formula; space group; system; functional; remark; ionization potential (IP) [eV]; measured
germanium(II) sulfide; No. 160; (11-20) surface plane, 11.3 Å slab; PBEsol; -; 4.87; GeS (orthorhombic (GeS-type, Pnma)): ionisation energy 5.7 eV (photoemission)
H2V2O5; No. 12; (100) surface plane, 6.0 Å slab; HSE06; -; 6.75; -
strontium orthogermanate; No. 70; (010) surface plane, 10.4 Å slab; HSE06; -; 6.20; -
InGa3Se3S; -; neutral V_{Se} center (next to 3 Ga) in a sheet, 48-atom supercell; optB88-vdW; -; 5.59; -
tetragonal hafnium(IV) oxide; -; (100) surface plane, 3.6 Å slab; PBEsol; doubtful: the cells may differ in a second way, such as a distortion that only some of them made, so their differences needn't come from the stated change; 6.10; -
Cs2MgBr4; I4/mmm; (100) surface, 8.0 Å film; r2SCAN+SOC; -; 5.53; -
HfSSe; C2/m; sheet, 3 layers; rVV10; -; 5.92; -
Na2ThAg2Se4; No. 12; (001) surface plane, 20.8 Å slab; HISS; -; 4.69; -